| crystal | symmetry | functional | remark | formation energy [eV/atom] | experimental value |
|---|---|---|---|---|---|
| Hf3ZrS8 | P-4m2 | GGA-PBEsol | - | -1.41 | - |
| YAu2 | I4/mmm | MACE-MPA-0 (machine-learned potential) | - | -0.86 | formation enthalpy = -253.8 kJ/mol (high-temperature direct synthesis calorimetry) |
| w-BN | P6₃mc, hexagonal | GGA-PBE | - | -1.17 | formation enthalpy = -262 kJ/mol (w-BN (wurtzitic), 298 K, derived from measured w-BN to h-BN transformation enthalpy, differential scanning calorimetry) |
| monoclinic RuSrO₃ | C2/m, monoclinic | LDA | doubtful: it includes the strain energy of another functional's geometry | -2.10 | - |